Computed values

ordered MoS1.5Se0.5 (space group P2/m, no. 10) by r2SCAN+rVV10 → theoretical E_gap 0.77 eV; vs experiment: MoS1.5Se0.5 (alloy, P63/mmc): optical gap 1.79 eV (1 layer, photoluminescence)
Cu6ZnGe (space group P-6m2, no. 187), -1% uniaxial deformation along [0001] by DFT-PBEsol → D(E) averaged from about 0.2 eV below to about 0.2 eV above EF 0.307 states/eV per atom, E_strain 0.904 meV atom⁻¹, uniaxial stress (+ tensile, − compressive) -2.210 GPa
Ti2W3 (space group Fmmm, no. 69) by DFT-r2SCAN → mean atomic volume 16.0 Å³ per atom
Hf2TiNbN4 (space group Pmmm), +1% biaxial strain in the (100) plane by PET-OMat-S (machine-learned potential) → E_strain 3.244 meV atom⁻¹, mean in-plane normal stress in the tension-positive convention 4.634 GPa
Ta2WVP4 (space group P3m1) by DFT-PBE (remark: doubtful: it includes the strain energy of another functional's geometry) → ΔHf -0.82 eV atom⁻¹
PbZrO3 (space group Amm2, no. 38), (001) plane strained biaxially by -2.4% by PET-MAD-S 1.6 (machine-learned potential) → E_strain 14.94 meV atom⁻¹, mean in-plane normal stress in the tension-positive convention -6.967 GPa
ordered In0.5Ga0.5S, two-dimensional structure by TPSS (remark: doubtful) → electron affinity (EA) 4.20 eV
tetragonal BaTiO3 by DFT-PBE (remark: without LO-TO splitting) → maximum zone-center phonon frequency (no LO-TO splitting) 573 cm^-1; vs experiment: highest zone-centre phonon 515 cm⁻¹ (single crystal, Raman)